Computed values

compound  space group  system  observed  theory  remark  result
Ag2HgGeS4  I-42m  -  Ag2HgGeS4 (orthorhombic): density = 5.629 g/cm³ (X-ray density)  r²SCAN  -  lattice parameter along the a axis 5.633 Å; unit cell dimension c 11.67 Å; theoretical density 5.536 g/cm^3; average nearest-neighbor distance ⟨d$_{NN}$⟩ 2.357 Å
AlB$_{2}$P$_{2}$Sb  P3m1  -  -  vdW-DF3-opt1  -  electron band mass 0.38 mₑ
C$_{7}$H$_{7}$IN$_{2}$Se  P$\bar{1}$  at 2 GPa  -  r2SCAN+D3(BJ)  -  calculated E$_{gap}$ 2.90 eV
C$_{8}$H$_{9}$NOS  P$\bar{1}$  at 1.5 GPa  -  rVV10  -  lattice parameter along the a axis 5.507 Å; length of lattice vector b 7.938 Å; unit cell dimension c 9.132 Å; theoretical density 1.560 g/cm^3; average nearest-neighbor distance ⟨d$_{NN}$⟩ 1.155 Å
zirconium cobalt ruthenium silicide Zr$_{2}$CoRuSi$_{2}$  C2/m  -  -  HISS  -  calculated E$_{gap}$ 0.00 eV
SiC  I$\bar{4}$  -  SiC (R3m): volume = 10.34 Å³/atom (diffraction)  MS2  -  average volume per atom 10.7 Å^3/atom
Pt$_{3}$Al$_{5}$ intermetallic  Cmmm  -  -  OFR2  -  electronic DOS in a window of about ±0.2 eV centered on the Fermi energy 0.256 states/eV per atom
SnInAl$_{2}$Cu$_{2}$Sc$_{2}$  Cmmm  +2.25% biaxial strain in the (100) plane  -  PBEsol  -  average volume per atom 17.9 Å^3/atom
ReWSeS$_{3}$  -  two-dimensional structure, -1% uniaxial strain along a shortest lattice vector  -  r²SCAN  doubtful  E$_{vac}$ − E$_{F}$ 4.30 eV
manganese copper sulfide MnCu$_{4}$S$_{5}$  I$\bar{4}$  -  -  optB86b-vdW  -  magnetic moment 0.19 μ_B/atom
magnesium vanadium oxide MgV$_{2}$O$_{4}$  R3m  -  MgV2O4 (tetragonally distorted spinel, I-4m2): ordered moment = 0.47 μB (for V, neutron diffraction)  SCAN+rVV10  not the ground state  largest local spin magnetic moment μ$_{spin}$ 1.897 Bohr magnetons
mercury tin zinc selenide HgSnZnSe$_{3}$  P3m1  -  -  HSE06  doubtful: it includes the strain energy of another functional's geometry  E$_{f}$ -0.33 eV atom⁻¹
indium tantalum oxide InTaO$_{4}$  Cmcm  -  -  HSE06  -  electron band mass 0.58 mₑ
Ga$_{3}$Cu$_{3}$Se$_{4}$Te$_{2}$  Cm  -  -  r2SCAN+D3(BJ)  -  electronic DOS in a window of about ±0.4 eV centered on the Fermi energy 0.453 states/eV per atom
lead cadmium bromide Pb$_{2}$CdBr$_{6}$  P$\bar{3}$1m  -0.5% uniaxial strain along [11-20]  -  MS-B86bl  -  calculated direct gap E$_{g}$,dir 3.170 eV
In2GaAl2N5  I-4m2  -  -  optB88-vdW  -  average volume per atom 13.0 Å^3/atom
magnesium mercury zinc sulfide Mg$_{2}$Hg$_{3}$ZnS$_{6}$  P3m1  at 2 GPa  -  mBJ  -  electron band mass 0.25 mₑ
PtSTe  F$\bar{4}$3m  -  -  HSE06  -  average volume per atom 25.0 Å^3/atom
strontium manganese arsenide SrMnAs  P4/nmm  at 4.5 GPa  -  HSE06  doubtful: it relaxed to a cell whose proportions differ from the given one's by over 8%  aggregate shear-wave velocity V$_{S}$ 2.767 km/s; Debye temperature Θ$_{D}$ from the average sound velocity 324.0 K
potassium lead zinc sulfide K$_{2}$PbZn$_{2}$S$_{4}$  C2/m  -  -  r²SCAN  -  hole conductivity effective mass (directional harmonic mean) 1.038 mₑ
magnesium zinc mercury telluride MgZn$_{3}$Hg$_{2}$Te$_{6}$  C2  -1.6% biaxial strain in the (001) plane  -  optB88-vdW  -  calculated E$_{gap}$ 0.70 eV
Ca2Pt2In  C2/c  +1.5% biaxial strain in the (100) plane  -  PBEsol  -  average volume per atom 22.4 Å^3/atom
Ca2MgTl4Al2  P-1  P-1 order with 33% unlike pairs  -  BEEF-vdW  doubtful: it includes the strain energy of another functional's geometry  ΔE vs. C2/m order 21.66 meV/atom
iron iodide FeI$_{3}$  R$\bar{3}$  -  -  r2SCAN+rVV10  -  average volume per atom 34.9 Å^3/atom